Computed values

| compound | space group | functional | result | experimental value |
|---|---|---|---|---|
| Pb2SeTe | R-3m | DFT (PBEsol) | lowest optical phonon at the zone centre (negative if imaginary) 47.85 cm⁻¹ | - |
| zinc-blende ZnS | - | CHGNet 0.3.0 (machine-learned potential) | volume 20.2 Å³/atom | volume 19.09 Å³/atom (diffraction) |
| simple cubic Sb | - | DFT (PBE) | mean Fermi velocity 15.54 10⁵ m/s | - |
| beta-SnSe | Cmcm | rev-vdW-DF2 | bulk modulus 36 GPa | SnSe (Pnma): bulk modulus 31 GPa (isothermal) |